First-principles data

MgGe2SnTe5 in P3m1
functional: rev-vdW-DF2
lattice constant a: 4.258 Å
lattice constant c: 16.32 Å
density: 6.002 g/cm³
mean distance to the nearest neighbour: 2.935 Å

spinel magnesium indium sulfide
functional: PBEsol
lattice constant a: 10.75 Å
density: 4.084 g/cm³
mean distance to the nearest neighbour: 2.507 Å
experimental value: a = 10.708 Å (spinel), density 4.132 g/cm³ (spinel, X-ray density)

SnGe2Te3 in I4/mmm, under 4.5 GPa pressure
functional: PBEsol
lattice constant a: 4.168 Å
lattice constant c: 17.62 Å
density: 7.020 g/cm³
mean distance to the nearest neighbour: 2.879 Å
shortest distance from Te to its first shell of neighbours: 2.845 Å
longest distance from Te to its first shell of neighbours: 3.014 Å

ordered Cs0.5Li0.5CuI3 in I-4m2, under 1.5 GPa pressure
functional: r2SCAN
lattice constant a: 7.759 Å
lattice constant c: 11.37 Å
density: 4.988 g/cm³
mean distance to the nearest neighbour: 2.826 Å
mean distance from the I site to its first shell of neighbours: 2.699 Å

ordered Hf0.5Zr0.5O2 in Pc
functional: PBE
lattice constant a: 5.076 Å
lattice constant b: 5.294 Å
lattice constant c: 5.105 Å
density: 8.080 g/cm³
mean distance to the nearest neighbour: 2.071 Å
β of the conventional cell: 90.40 °

ordered In0.5Ga0.5As0.5Sb0.5 in Pm, -3% (010) biaxial strain
functional: PBEsol
lattice constant a: 7.249 Å
lattice constant b: 4.421 Å
lattice constant c: 10.26 Å
density: 5.779 g/cm³
mean distance to the nearest neighbour: 2.523 Å
shortest distance from As to its first shell of neighbours: 2.414 Å

cesium iodide in Fm-3m, +3% (111) biaxial strain
functional: PBEsol
lattice constant a: 7.681 Å
density: 3.822 g/cm³
mean distance to the nearest neighbour: 3.840 Å
shortest distance from Cs to its first shell of neighbours: 3.840 Å
longest distance from Cs to its first shell of neighbours: 3.840 Å
strain normal to the (111) plane: -4.259 %
experimental value: unstrained CsI (Pm-3m): density 4.525 g/cm³ (single crystal, 298 K); unstrained CsI (β, rock-salt, Fm-3m): a = 7.66 Å

In2GaSe2S, 2D sheet, uniaxially strained by -0.75% along a shortest lattice vector
functional: PBEsol
lattice constant a: 3.818 Å
lattice constant b: 20.06 Å
mean distance to the nearest neighbour: 2.510 Å
height between the outermost atoms: 5.262 Å
shortest distance from In to its first shell of neighbours: 2.539 Å
longest distance from In to its first shell of neighbours: 2.764 Å

B2 AuCd
functional: r2SCAN
lattice constant a: 3.358 Å
density: 13.57 g/cm³
mean distance to the nearest neighbour: 2.908 Å
shortest distance from Au to its first shell of neighbours: 2.908 Å
longest distance from Au to its first shell of neighbours: 2.908 Å
experimental value: a = 3.34 Å (CsCl type); AuCd (trigonal, P31m): density 14.02 g/cm³ (298 K, X-ray density, X-ray diffraction)

AuGaSe2 in P3m1, at 1 GPa
functional: PBE
lattice constant a: 4.237 Å
density: 6.739 g/cm³
mean distance to the nearest neighbour: 2.500 Å
shortest distance from Au to its first shell of neighbours: 2.503 Å
longest distance from Au to its first shell of neighbours: 2.503 Å
change in volume: -2.478 %

MnFeNi6 in P4/mmm, -1.5% (110) biaxial strain
functional: PBEsol
lattice constant a: 3.489 Å
lattice constant c: 13.82 Å
density: 9.144 g/cm³
mean distance to the nearest neighbour: 2.434 Å
shortest distance from Mn to its first shell of neighbours: 2.435 Å
longest distance from Mn to its first shell of neighbours: 2.498 Å

ordered Zn2Ge0.5Si0.5O4 in I-4
functional: PBEsol
lattice constant a: 7.085 Å
lattice constant c: 6.541 Å
density: 4.958 g/cm³
mean distance to the nearest neighbour: 1.778 Å

tungsten mononitride in P6_3mc, under 8 GPa pressure
functional: PBE
lattice constant a: 2.884 Å
lattice constant c: 6.420 Å
density: 14.21 g/cm³
mean distance to the nearest neighbour: 1.987 Å
experimental value: WN (hexagonal, P-6m2) at ambient pressure: density 15940 kg/m³

ordered Cd0.25Zn0.75S0.25Te0.75 in Pm
functional: PBE
lattice constant a: 10.29 Å
lattice constant b: 4.315 Å
lattice constant c: 10.30 Å
density: 5.262 g/cm³
mean distance to the nearest neighbour: 2.564 Å
β of the conventional cell: 93.11 °

vanadium diselenide in P-3m1
functional: PBE+D3(BJ)
lattice constant a: 3.295 Å
lattice constant c: 5.986 Å
density: 6.164 g/cm³
mean distance to the nearest neighbour: 2.469 Å
shortest distance from V to another atom: 2.469 Å
experimental value: a = 3.356, c = 6.104 Å (1T trigonal, powder X-ray diffraction)

Li2MgSnGe2 in R3m, -0.8% (0001) biaxial strain
functional: PBE
lattice constant a: 4.464 Å
lattice constant c: 22.14 Å
density: 3.939 g/cm³
mean distance to the nearest neighbour: 2.671 Å
shortest distance from Sn to its first shell of neighbours: 2.678 Å
longest distance from Sn to its first shell of neighbours: 3.326 Å

TaW2Mo in P2/m, +0.75% (001) biaxial strain
functional: PBEsol
lattice constant a: 2.777 Å
lattice constant b: 4.527 Å
lattice constant c: 5.220 Å
density: 16.59 g/cm³
mean distance to the nearest neighbour: 2.723 Å
shortest distance from Mo to its first shell of neighbours: 2.724 Å

CuZnBiS4 in I-4, under 0.5 GPa pressure
functional: r2SCAN
lattice constant a: 5.331 Å
lattice constant c: 11.05 Å
density: 4.930 g/cm³
mean distance to the nearest neighbour: 2.318 Å
mean distance from the Cu site to its 4 nearest neighbours: 2.270 Å

Mn2CoNiSb2 in R3m, +0.8% (11-20) biaxial strain
functional: PBE
lattice constant a: 4.153 Å
lattice constant c: 20.52 Å
density: 7.715 g/cm³
mean distance to the nearest neighbour: 2.530 Å
shortest distance from Ni to its first shell of neighbours: 2.540 Å
longest distance from Ni to its first shell of neighbours: 2.589 Å

CuBiF4 in R-3m, under 5 GPa pressure
functional: r2SCAN
lattice constant a: 4.011 Å
lattice constant c: 17.09 Å
density: 7.290 g/cm³
mean distance to the nearest neighbour: 2.231 Å
shortest distance from Cu to its first shell of neighbours: 2.243 Å
longest distance from Cu to its first shell of neighbours: 2.400 Å

HfZr2SiO8 in C2/m, -3% uniaxial strain along [100]
functional: PBEsol
lattice constant a: 8.958 Å
lattice constant b: 6.243 Å
lattice constant c: 4.806 Å
density: 6.389 g/cm³
mean distance to the nearest neighbour: 1.909 Å
shortest distance from O to its first shell of neighbours: 1.817 Å

Hf2Zr2N3 in R3m
functional: PBE
lattice constant a: 3.220 Å
lattice constant c: 31.95 Å
density: 10.09 g/cm³
mean distance to the nearest neighbour: 2.264 Å
shortest distance from Hf to its first shell of neighbours: 2.237 Å
longest distance from Hf to its first shell of neighbours: 2.300 Å

ordered In0.5Ga0.5S in P-6m2, +2% (0001) biaxial strain
functional: PBE+D3(BJ)
lattice constant a: 3.808 Å
lattice constant c: 15.63 Å
density: 4.209 g/cm³
mean distance to the nearest neighbour: 2.464 Å
shortest distance from In to its first shell of neighbours: 2.515 Å
longest distance from In to its first shell of neighbours: 2.784 Å

Cu5FeSe6 in P3m1
functional: PBEsol
lattice constant a: 3.838 Å
lattice constant c: 17.60 Å
density: 6.270 g/cm³
mean distance to the nearest neighbour: 2.346 Å
shortest distance from Se to its first shell of neighbours: 2.317 Å
longest distance from Se to its first shell of neighbours: 2.447 Å